Simulation summary

| crystal | space group | system | theory | remark | result | lab value |
|---|---|---|---|---|---|---|
| TaSi | P63/mmc | at 1.5 GPa | r2SCAN | - | volume 20.5 Å³/atom | - |
| NbMo | Pm-3m | - | optB88-vdW | without LO-TO splitting | highest zone-center phonon 248 cm-1 | - |
| Al5GaN6 | Pm | - | PBE | doubtful: it includes the strain energy of another functional's geometry | formation energy -1.23 eV/atom | - |
| CsCl-type CdAu | - | - | SevenNet-l3i5 (machine-learned potential) | - | volume 19.6 Å³/atom | volume = 18.30 Å³/atom (diffraction) |
| Hf3C2 | P63/mmc | - | r2SCAN | - | density 12.33 g/cm³; mean distance to the nearest neighbour 2.236 Å; lattice constant a 3.266 Å; lattice constant c 16.31 Å; mean distance from the Hf site to its first shell of neighbours 2.275 Å | - |
| TiSiO4 | R-3m | - | SevenNet-0+D3(BJ) (machine-learned potential) | - | volume 20.4 Å³/atom | - |
| GeSi3 | P-4m2 | -1% biaxial strain in the (100) plane | PET-MAD-S 1.6 (machine-learned potential) | - | volume 20.5 Å³/atom | - |
| Zr5PbBa4O15 | Cmmm | - | LDA | doubtful: it includes the strain energy of another functional's geometry | formation energy -3.50 eV/atom | - |
| Ga6VNb | C2/m | +2.25% shear strain between [100] and [010] | LDA | - | mean distance to the nearest neighbour 2.587 Å; shortest distance from Ga to its first shell of neighbours 2.555 Å; longest distance from Ga to its first shell of neighbours 2.879 Å | - |
| Si5GeSb8 | Pm | - | PBEsol | - | formation energy 0.37 eV/atom | - |
| willemite-II Si3N4 | I-43d | -2% uniaxial strain along [111] | PBEsol | - | volume 9.5 Å³/atom | unstrained Si3N4 (P63/m): volume = 10.39 Å³/atom (150 K, diffraction) |
| Pb2ZrTiO6 | Pmm2 | +1% biaxial strain in the (001) plane | LDA+U | doubtful | hole mass (harmonic mean over directions) 0.559 m_e | - |
| Al2GaScO6 | P-3m1 | on the lattice of ScInAl2O6 | PBE | - | lowest optical phonon at the zone centre (negative if imaginary) 98.29 cm⁻¹; mean electronic relative permittivity 4.117; long-wavelength refractive index (mean over directions) 2.029; birefringence (extraordinary less ordinary index) -0.095 | - |
| CuInSe2 | P-4m2 | +2% biaxial strain in the (001) plane | r2SCAN | - | lattice constant a 4.209 Å; lattice constant c 5.625 Å; density 5.605 g/cm³; mean distance to the nearest neighbour 2.487 Å; shortest distance from Se to its first shell of neighbours 2.439 Å; longest distance from Se to its first shell of neighbours 2.631 Å | unstrained CuInSe2 (I-42d): density = 5.65 g/cm³ (298 K) |
| BVO4 | I-4 | -0.8% uniaxial strain along [110] | vdW-DF | doubtful | hole mass (harmonic mean over directions) 2.888 m_e | - |
| NiCu9 | P-6m2 | -2% uniaxial strain along [11-20] | MACE-MPA-0 (machine-learned potential) | - | energy relative to the unstrained cell 2.262 meV/atom; uniaxial stress, positive in tension -3.200 GPa | - |
| L12 FeNi3 | - | +0.5% uniaxial strain along [001] | LDA | - | volume 10.3 Å³/atom | unstrained FeNi3 (Pm-3m): volume = 11.14 Å³/atom (diffraction) |
| TiMgO3 | P4mm | - | r2SCAN | without LO-TO splitting | highest zone-center phonon 829 cm-1 | TiMgO3 (R-3): highest zone-centre phonon = 714 cm⁻¹ (powder, 293 K, Raman spectroscopy) |
| MgCoNi2C | P4/mmm | +3% shear strain between [100] and [001] | PBE | - | density of states at the Fermi level 0.693 states/eV per atom | - |
| NbV2TiO8 | Cmmm | - | r2SCAN | - | density of states within about 0.4 eV of the Fermi level 0.295 states/eV per atom; spin polarisation near the Fermi level 98.97 %; largest spin moment on one atom 1.142 μB | - |
| 4H-Cu | - | - | PBEsol | - | density 9.320 g/cm³; mean distance to the nearest neighbour 2.518 Å; lattice constant a 2.523 Å; lattice constant c 8.214 Å; mean distance from the Cu site to its 12 nearest neighbours 2.520 Å | Cu (fcc, Fm-3m): density = 8.933 g/cm³ (293 K, X-ray) |
| S | P3221 | - | LDA | doubtful: it relaxed to a cell whose proportions differ from the given one's by over 8% | volume 20.7 Å³/atom | S (Fddd): volume = 26.15 Å³/atom (293 K, diffraction) |
| Nb2AuCuSi4 | P-4m2 | - | PBEsol | - | formation energy -0.46 eV/atom | - |
| Ag3Sb | P-6m2 | -2% biaxial strain in the (0001) plane | PET-MAD-S 1.6 (machine-learned potential) | - | energy relative to the unstrained cell 6.248 meV/atom; mean in-plane stress, positive in tension -2.626 GPa | - |
| Pb5SSe4 | Immm | +3.6% uniaxial strain along [001] | PBE | doubtful: the gap is so narrow that the bands may be inverted | hole mass (harmonic mean over directions) 0.142 m_e | - |
| Ga3In3S2Se4 | Cm | -3% uniaxial strain along [100] | SevenNet-0+D3(BJ) (machine-learned potential) | - | volume 25.8 Å³/atom | - |
| TiBaO3 | Amm2 | -2.4% biaxial strain in the (100) plane | rigid-ion Morse (force field) | doubtful | lowest optical phonon at the zone centre (negative if imaginary) 195.5 cm⁻¹ | - |
| Mn3Fe3GaBi | P-6m2 | -3% uniaxial strain along [0001] | SCAN | - | magnetic moment 1.71 μB/atom | - |
| Cu8GdAs2P3 | Pmmn | - | PBE+U | - | largest spin moment on one atom 6.900 μB | - |
| AlGaN2 | P3m1 | -1% biaxial strain in the (0001) plane | PET-OMat-S (machine-learned potential) | - | lowest optical phonon at the zone centre (negative if imaginary) 181.7 cm⁻¹ | - |
| tetragonal ZrO2 | - | - | PBE | - | lowest optical phonon at the zone centre (negative if imaginary) 73.17 cm⁻¹; mean electronic relative permittivity 5.486; long-wavelength refractive index (mean over directions) 2.342; birefringence (extraordinary less ordinary index) -0.158 | electronic permittivity = 4.9 (tetragonal, average over directions); ZrO2 (baddeleyite, P21/c): size of the birefringence = 0.07 (single crystal, at 589 nm); ZrO2 (tetragonal, P42/nmc): refractive index = 2.05 (film, visible region, approximate) |
| InV2Se2O10 | P1 | - | PBE+U | - | lattice constant a 5.561 Å; lattice constant b 5.592 Å; lattice constant c 8.680 Å | - |